Calculated properties

indium(II) sulfide (InS) [R3m]; LDA; min. optical phonon freq. at Γ (imag. as negative): 46.98 cm-1
BiF3 [P63/mmc]; PBEsol; mean atomic volume: 13 Å^3/atom [experiment: BiF3 (Fm-3m): volume 12.10 Å³/atom (295 K, diffraction)]
Ga1 In1 O3 [Cm], -3% (100) biaxial strain; AM05; calculated minimum direct energy gap: 1.036 eV [experiment: unstrained Ga1 In1 O3 (β-Ga2O3 type, C2/m): band gap 3.3 eV (approximate)]
Al5 Co1 Cu3 [P2/m]; EAM (force field); isotropic shear modulus μ (Hill approximation): 23.10 GPa; E$_{Hill}$: 64.00 GPa; polycrystalline Poisson's ratio ν (Hill average): 0.386; aggregate compressional wave velocity V$_{P}$: 5.402 km/s; polycrystalline transverse sound velocity: 2.332 km/s; θ$_{D}$ from the mean sound velocity: 306.9 K
ordered HgSe$_{0.5}$Te$_{0.5}$ [P3m1], using the Cd$_{2}$SeTe cell parameters; PET-OMat-S (machine-learned potential); isotropic shear modulus μ (Hill approximation): 12.62 GPa; E$_{Hill}$: 34.35 GPa; elastic constant C$_{11}$: 59.38 GPa; elastic constant C$_{12}$: 35.84 GPa; elastic constant C$_{13}$: 27.55 GPa; elastic constant C$_{33}$: 68.35 GPa
pre-perovskite lead titanium oxide, +3% (001) biaxial strain; PBE; mean atomic volume: 16 Å^3/atom [experiment: unstrained PbTiO3 (I4/m): volume 14.65 Å³/atom (293 K, diffraction)]
fluorite-type PtSn$_{2}$; r²SCAN; N(E) within ~0.2 eV of E$_{F}$: 0.317 states/eV per atom; Fermi velocity averaged over the Fermi surface: 9.382 10⁵ m/s
Al1 K1 Nb2 O6 [I$\bar{4}$2m], using the KScNb$_{2}$O$_{6}$ cell parameters; PBEsol; N(E) within ~0.2 eV of E$_{F}$: 0.519 states/eV per atom
Ni1 Pd1 Pt1 Ru3 [Pmm2], +2% biaxial strain in (001), no Poisson relaxation; LDA; N(E) within ~0.2 eV of E$_{F}$: 1.588 states/eV per atom
ordered In$_{0.75}$Ga$_{0.25}$P [Pmmm], P = 4.5 GPa; PBEsol; lattice parameter a: 3.726 Å; b-axis lattice constant: 3.751 Å; unit-cell edge length c: 10.65 Å; mass per unit volume: 6.005 g/cc; average distance from each atom to its closest neighbor: 2.664 Å; minimum distance from P to its nearest neighbors: 2.571 Å
Al6 As3 N1 P2 [P3m1]; r²SCAN; mean atomic volume: 20 Å^3/atom
Pd1 Pt1 Si2 [Pmn2$_{1}$]; LDA (remark: doubtful: it includes the strain energy of another functional's geometry); E$_{f}$: -0.7 eV per atom
1T-HfSe2 [P-3m1]; PBEsol0; calculated minimum direct energy gap: 2.839 eV [experiment: smallest direct gap 2.02 eV (1T, reflectivity)]
cubic potassium hexabromostannate(IV) [Fm$\bar{3}$m], -0.8% (001) biaxial strain; r²SCAN (remark: doubtful); orientationally averaged effective hole mass (harmonic average): 1.090 m₀
O6 Ru1 Ti1 V2 [R3]; MACE-MPA-0 (machine-learned potential); elastic constant C$_{44}$: 74.57 GPa
Ge1 O2 Si1 Sr6 [Pmma], +1.6% (001) biaxial strain; PBE; strain-induced change in total energy: 3.680 meV/atom; direction-averaged in-plane stress σ$_{ip}$ (positive for tension): 1.397 GPa
FeNiSi2 [P21], +2% uniaxial strain along [100]; SevenNet-0 (machine-learned potential); mean atomic volume: 11 Å^3/atom
Al2 Ga1 P3 [C222], -3% (010) biaxial strain; PBE0@PBE; calculated minimum direct energy gap: 2.635 eV
Co1 Ni2 Pd1 [I4/mmm]; SevenNet-0 (machine-learned potential); compression modulus: 198 GPa
Cu3S2Se [P-6m2], -1.2% uniaxial strain along [0001]; PBEsol (remark: doubtful); average strain perpendicular to the loading direction: 0.256 %
S2 Se2 V1 W1, isolated sheet, using the NbWS$_{2}$Se$_{2}$ cell parameters; revPBE; N(E) within ~0.2 eV of E$_{F}$: 0.522 states/eV per atom
Ga2 Ni2 Sc1 Ta1 [Pmc2$_{1}$]; MACE-MPA-0 (machine-learned potential); E$_{f}$: -0.5 eV per atom
C3 Nb2 Ta1 [P2/m]; PBE; calculated bandgap: 0.0 eV
B6 N5 P1 [Cm], +2% (010) biaxial strain; r²SCAN; strain-induced change in total energy: 13.68 meV/atom; direction-averaged in-plane stress σ$_{ip}$ (positive for tension): 15.39 GPa
Mg4S2SeTe [P3m1], -1.5% biaxial strain in the (0001) plane; PBE (remark: without LO-TO splitting); highest Γ-point phonon frequency: 382 cm-1
O3 Pb1 Ru1 [Pm$\bar{3}$m]; LDA; net magnetization: 0.2 μ_B/atom
Br1 Cl1 Se1 V1 [Imm2]; PBE+D3(BJ); net magnetization: 0.3 μ_B/atom
CrTiCN [Cm], +1.2% biaxial strain in the (001) plane; PBEsol; longest Cr–X distance (X = first-shell neighbor): 2.109 Å; strain component in the direction normal to (001): -0.682 %
iron(II) chloride (FeCl$_{2}$) [C2/m], using the MnCl$_{2}$ cell parameters; revPBE; highest spin moment of any atom: 3.536 Bohr magnetons [experiment: unstrained FeCl2 (hexagonal, R-3m): ordered moment 4.4 μB (for Fe, neutron diffraction)]
InGaNSb [R3m]; PBE; E$_{f}$: 0.1 eV per atom
CSi11 [P3m1]; GFN1-xTB (tight binding); N(E) within ~0.4 eV of E$_{F}$: 0.090 states/eV per atom
löllingite (iron diarsenide); r²SCAN (remark: doubtful: it includes the strain energy of another functional's geometry); E$_{f}$: -0.2 eV per atom [experiment: formation enthalpy -44 kJ/mol (orthorhombic)]